When FeCuBa2O3S in P4/nmm (under biaxial strain of -2.4% in the (100) plane) is calculated with mBEEF, the density of states within about 0.4 eV of the Fermi level is 0.151 states/eV per atom, the spin polarisation near the Fermi level is -30.21 % and the largest spin moment on one atom is 4.013 μB.

We ran DFT-r2SCAN on U2RhIn8 in P4/mmm (remark: not the ground state) and found that its density of states within about 0.4 eV of the Fermi level is 0.475 states/eV per atom, its spin polarisation near the Fermi level is 14.10 % and its largest spin moment on one atom is 2.540 μB. As measured, it has an ordered moment of 1.7 μB (single crystal, for U, single-crystal neutron diffraction).

We ran GFN1-xTB (tight binding) on NbSeS in P-3m1 (P-3m1 ordering, 38% unlike pairs) and found that its density of states within about 0.4 eV of the Fermi level is 0.989 states/eV per atom and its energy relative to the P-3m1 order with 25% unlike pairs is -24.01 meV/atom.

When NbVN2 in Pmm2 is calculated with vdW-DF, the density of states within about 0.4 eV of the Fermi level is 0.210 states/eV per atom and the energy relative to the Imm2 order is 17.80 meV/atom.

When CuCr5Se8 in F-43m (-2.4% biaxial strain in the (001) plane) is calculated with r²SCAN-L, the density of states within about 0.4 eV of the Fermi level is 0.274 states/eV per atom, the spin polarisation near the Fermi level is 92.64 % and the largest spin moment on one atom is 3.416 μB.

When Nb5TaC6 in R32 (under biaxial strain of -0.5% in the (0001) plane) is calculated with DFT (LDA), the density of states within about 0.4 eV of the Fermi level is 0.427 states/eV per atom.

When Ga3In3PSb5 in Pmm2 (under biaxial strain of -2.4% in the (001) plane) is calculated with N12-SX, the density of states within about 0.4 eV of the Fermi level is 0.296 states/eV per atom.

We ran r²SCAN+SOC on CoMo in Pmma and found that its density of states within about 0.4 eV of the Fermi level is 0.933 states/eV per atom.

When Mo10B4AsP in I422 (uniaxially strained by -1% along [100]) is calculated with DFT-HSE06, the density of states within about 0.4 eV of the Fermi level is 0.508 states/eV per atom, the energy relative to the unstrained cell is 1.260 meV/atom and the uniaxial stress, positive in tension is -3.569 GPa.

We ran DFT-HSE06 on Al7Ni2Nb2Ta in Cm (P = 8 GPa) and found that its density of states within about 0.4 eV of the Fermi level is 0.359 states/eV per atom.

When CSe2 in P-3m1 is calculated with DFT-HSE06, the density of states within about 0.4 eV of the Fermi level is 0.465 states/eV per atom.

We ran optB86b-vdW on Ag8CuSn3 in P3m1 (at 2 GPa) (remark: doubtful) and found that its density of states within about 0.4 eV of the Fermi level is 0.356 states/eV per atom.

We ran DFT-PBEsol on Mg4BC in P-3m1 (P-3m1 ordering, 0% unlike pairs) and found that its density of states within about 0.4 eV of the Fermi level is 0.256 states/eV per atom and its energy relative to the P3m1 order is 208.8 meV/atom.

When Y3P2Bi in P-3m1 is calculated with DFT-HSE06, the density of states within about 0.4 eV of the Fermi level is 0.161 states/eV per atom.

We ran rMS-RPBEl on Pt8Co2Mn in C2/m (under biaxial strain of -3% in the (100) plane) and found that its density of states within about 0.4 eV of the Fermi level is 0.849 states/eV per atom, its spin polarisation near the Fermi level is -7.24 % and its largest spin moment on one atom is 3.795 μB.

We ran AM05 on Ga7N5P2 in R3m and found that its density of states within about 0.4 eV of the Fermi level is 0.062 states/eV per atom.